First-principles data

## hexagonal close-packed Ti
PBEsol results
lowest optical phonon at the zone centre (negative if imaginary): 126.9 cm⁻¹

## spinel MgRh2O4 (Fd-3m), -3% uniaxial strain along [001], other dimensions held
PBEsol results
mean distance to the nearest neighbour: 1.990 Å
shortest distance from O to its first shell of neighbours: 1.975 Å
longest distance from O to its first shell of neighbours: 2.030 Å

## TaWS2Se2 (P3m1, trigonal), (0001) in-plane biaxial strain of -1.5%
rVV10 results
energy relative to the unstrained cell: 6.682 meV/atom
mean in-plane stress, positive in tension: -3.509 GPa

## GaAl7N8 (P3m1, trigonal), pressure: 4.5 GPa
PBE results
mean electron effective mass: 0.32 m_e

## AgPS2 (R-3, rhombohedral)
PET-MAD-S 1.6 (machine-learned potential) results
shear modulus (Hill average): 12.76 GPa
Young's modulus (Hill average): 33.88 GPa
elastic constant C11: 65.22 GPa
elastic constant C12: 28.71 GPa
elastic constant C13: 27.72 GPa
elastic constant C33: 29.25 GPa

## GaSc5N6 (P-6m2, hexagonal)
PBEsol results
bulk modulus: 171 GPa

## Sn2Pb3Si3 (R3m, rhombohedral)
PBEsol results
density: 7.083 g/cm³
mean distance to the nearest neighbour: 2.715 Å
lattice constant a: 3.664 Å
lattice constant c: 57.05 Å
mean distance from the Pb site to its 4 nearest neighbours: 3.282 Å

## TaMoN2Cl2 (P-6m2, hexagonal)
WC results
calculated band gap: 0.00 eV

## Sr5Bi3 (P63/mcm, hexagonal)
PBEsol results
volume: 37.3 Å³/atom

## LiTi8O13 (R-3, rhombohedral), pressure: 2 GPa
GFN1-xTB (tight binding) results
volume: 9.3 Å³/atom

## rock-salt TiN (Fm-3m)
PBE results
formation energy: -2.00 eV/atom
experimental value: formation enthalpy = -336 kJ/mol (NaCl type, 298 K)

## HfTa4W2C7 (R3m, rhombohedral), (0001) in-plane biaxial strain of -0.75%
r2SCAN results
calculated band gap: 0.00 eV

## BaCuSnS4 (I4mm, tetragonal)
SevenNet-l3i5 (machine-learned potential) results
volume: 23.9 Å³/atom

## Sc6Fe16Ge7 (Fm-3m, cubic)
PBE results
calculated gap between filled and empty bands at the mesh's k-points, which can be wider than the band gap (0 if under 0.1 eV): 0.00 eV

## Ge2N2O (Cmc21, orthorhombic), (010) in-plane biaxial strain of -2%
PBE results
longest distance from O to its first shell of neighbours: 1.788 Å
strain normal to the (010) plane: 0.798 %

## simple cubic Sn
RPBE+D3 results
remark: doubtful
density of states within about 0.2 eV of the Fermi level: 0.594 states/eV per atom
mean Fermi velocity: 13.07 10⁵ m/s

## CdS (P63/mmc, hexagonal)
rev-vdW-DF2 results
volume: 20.7 Å³/atom
experimental value: CdS (F-43m): volume = 24.81 Å³/atom (diffraction)

## Ga3P2As (Cc, monoclinic), (001) in-plane biaxial strain of -2%
PBEsol results
remark: doubtful
mean electron effective mass: 0.37 m_e

## Se (C2/m, monoclinic)
PBE+D3 results
mean Fermi velocity: 6.150 10⁵ m/s

## β-InSe
rev-vdW-DF2 results
volume: 30.6 Å³/atom

## CsRbCl2 (P4/mmm, tetragonal)
PBEsol results
elastic constant C33: 40.61 GPa
elastic constant C44: 8.91 GPa
Poisson's ratio (Hill average): 0.257
longitudinal speed of sound in a polycrystal: 3.014 km/s
transverse speed of sound in a polycrystal: 1.723 km/s
elastic Debye temperature: 180.0 K

## InAlPAs (Pmm2, orthorhombic)
GW (G0W0@PBEsol) results
calculated band gap: 1.68 eV

## TaVCN (Pmm2), +0.75% uniaxial strain along [100]
MACE-MPA-0 (machine-learned potential) results
volume: 10.2 Å³/atom

## SnBi2Sb2Te7 (P-3m1), at 1.5 GPa
HSE06@PBE results
remark: doubtful: the step to a band edge, which was taken from another method's bands, may not hold here
calculated band gap: 0.22 eV